First-principles data

crystal  space group  system  method  remark  result  expt.
Sn3Pt3ZrTh2  Imm2, no. 44  -  r2SCAN meta-GGA  -  E_form -1.14 eV per atom  -
Pb5Ba3O12  R3, no. 146  -  r2SCAN meta-GGA  -  atomic volume 15.7 Å³/atom  -
CrSbS3  Pnma, no. 62  transition: Curie  PBE linear response  -  θ_CW (linear response) 154 K  -
Mn5O4  C222, no. 21  -  r2SCAN meta-GGA  -  atomic volume 12.8 Å³/atom  -
AlHSe  P-1, no. 2  -  r2SCAN+rVV10  -  E_form -0.58 eV per atom  -
NaRbTe  P63/mmc, no. 194  -  r2SCAN+rVV10  -  magnetic moment per atom 0.00 Bohr magnetons per atom  -
AlSbO4  Cmmm, no. 65  -  r2SCAN meta-GGA  -  density 5.77 g/cm^3; energy relative to the most stable decomposition products 7 meV per atom; cohesive energy per atom 5.22 eV per atom  -
NbCu4S4Cl  Ima2, no. 46  -  r2SCAN+rVV10  -  atomic volume 18.7 Å³/atom  -
Os2SrAs2  I4/mmm, no. 139  -  r2SCAN+rVV10  -  density 10.33 g/cm^3; energy relative to the most stable decomposition products 211 meV per atom; cohesive energy per atom 5.45 eV per atom; density of states at the Fermi energy 0.44 per eV per atom  -
HfSiSe  P4/nmm, no. 129  -  r2SCAN meta-GGA  -  atomic volume 19.3 Å³/atom  volume = 18.27 Å³/atom (diffraction)
MnLa2O4  I4/mmm, no. 139  -  r2SCAN meta-GGA  the magnetic order is undecided  magnetic moment per atom 0.00 Bohr magnetons per atom  -
Mn2ZnY2N4  P3m1, no. 156  -  r2SCAN+rVV10  -  largest local moment 3.51 μ_B; saturation magnetization 0.00 T; min(E_non-FM) − E_FM -524 meV per magnetic atom  -
CoNa2S2  Ibam, no. 72  -  DFT (PBE)  -  E_form -0.76 eV per atom  -
Cu3Si2O7  P-3m1, no. 164  -  r2SCAN+D4  -  calculated minimum direct band gap 1.41 eV  -
Ba3Ge7S17  P1  -  HSEsol  -  calculated minimum direct band gap 2.65 eV; density 3.77 g/cm^3; energy relative to the most stable decomposition products 49 meV per atom  -
Rh4Fe3Sb  P4/mmm, no. 123  -  r2SCAN meta-GGA  -  density 10.03 g/cm^3; energy relative to the most stable decomposition products 144 meV per atom; cohesive energy per atom 4.95 eV per atom; density of states at the Fermi energy 0.60 per eV per atom  -
BeLi2GeO4  I-4, no. 82  -  PBE0  -  magnetic moment per atom 0.00 Bohr magnetons per atom  -
IrO2H  R3m, no. 160  -  r2SCAN+rVV10  -  magnetic moment per atom 0.00 Bohr magnetons per atom  -
LiAlS2  I-42d  gap: HSE06, wavelength: 589, thickness: 500  an independent-particle absorption spectrum (r2SCAN+rVV10, shifted to HSE06's gap)  -  V-number 27.7  -
ZnCo3H  P4/mmm, no. 123  -  DFT (PBEsol)  -  density 8.83 g/cm^3; density of states at the Fermi energy 0.91 per eV per atom  -
AlGaO3  R3c, no. 161  -  r2SCAN meta-GGA  -  calculated minimum direct band gap 4.90 eV  AlGaO3 (alloy, R-3c): band gap = 6.45 eV (film, XPS energy-loss onset)
Sn6BaRb2  P-31m, no. 162  -  r2SCAN meta-GGA  -  atomic volume 37.5 Å³/atom  -
X1-Pr2SiO5  -  -  r2SCAN meta-GGA  -  atomic volume 14.2 Å³/atom  -
NiCoSi  Pnma, no. 62  -  r2SCAN meta-GGA  -  atomic volume 10.5 Å³/atom  -
Mg2V2O8H3  P1, no. 1  -  r2SCAN+D3  -  density 3.61 g/cm^3; energy relative to the most stable decomposition products 42 meV per atom  -
LuLiSi2O6  C2/c, no. 15  -  DD-r2SCANH with spin-orbit coupling  -  difference between the lowest direct and fundamental band gaps (E_dir − E_g) in DD-r2SCANH 0.00 eV  -
CrB-type YSi  -  -  DFT (PBE)  -  magnetic moment per atom 0.00 Bohr magnetons per atom  -
Rb2BaO4  Fddd, no. 70  -  r2SCAN meta-GGA  -  calculated minimum direct band gap 2.44 eV  -
Ga2InOs  Pmn21, no. 31  -  r2SCAN meta-GGA  -  density 9.48 g/cm^3; cohesive energy per atom 4.26 eV per atom  -
Mg5PbBi2  P-3m1  compare: mixture  DFT (PBEsol)  -  volume V from the PBE functional revised for solids (PBEsol) 27.84 Å³/atom; PBEsol formation energy -0.148 eV per atom  -
Cs4SbF  I41/a, no. 88  NSP calculation  DFT (PBE)  -  atomic volume 55.2 Å³/atom  -
Fe3La2Ba3O12  P1, no. 1  -  r2SCAN+U  -  density 5.95 g/cm^3; energy relative to the most stable decomposition products 67 meV per atom  -